Computed values

1. ZnCs3Br5 (space group I4/mcm), -1.5% (001) biaxial strain: r²SCAN lattice constant a 9.527 Å, lattice constant c 15.46 Å, density 4.089 g/cm³, mean distance to the nearest neighbour 2.962 Å, shortest distance from Br to its first shell of neighbours 2.410 Å, longest distance from Br to its first shell of neighbours 3.864 Å; vs lab value: unstrained ZnCs3Br5 (I4/mcm): a = 9.633, c = 15.141 Å (X-ray diffraction)
2. SnGe4 (space group I-4m2): GFN1-xTB (tight binding) volume 26 Å³ per atom
3. CoPtSi2 (space group Pmn21): PBE formation energy -0.6 eV per atom
4. AlGa3N4 (space group Cm), +3% (001) biaxial strain: PBE0@PBE calculated band gap 3.5 eV; vs lab value: AlGa3N4 (alloy, P63mc): band gap = 3.95 eV (film, 106 nm, 300 K, spectroscopic ellipsometry)
5. CrTiCN (space group Cm): revTPSS density of states within about 0.4 eV of the Fermi level 0.281 states/eV per atom, largest spin moment on one atom 1.940 μB
6. diamond cubic silicon: SCAN Poisson's ratio (Hill average) 0.209, Vickers hardness (empirical estimate) 10.55 GPa, longitudinal speed of sound in a polycrystal 9.017 km/s, transverse speed of sound in a polycrystal 5.469 km/s, elastic Debye temperature 663.4 K; vs lab value: Poisson's ratio = 0.23 (substrate, approximate), Knoop hardness = 1150 kgf/mm² (diamond, 300 K), longitudinal speed of sound = 9 km/s (293 K), transverse speed of sound = 5.34 km/s, Debye temperature = 647 K (calorimetric, low-temperature limit, T to 0 K)
7. PdNiSi2 (space group P21/m): LDA volume 13 Å³ per atom
8. rhombohedral TaBiBa2O6, -2% (0001) biaxial strain: PBE strain normal to the (0001) plane 2.240 %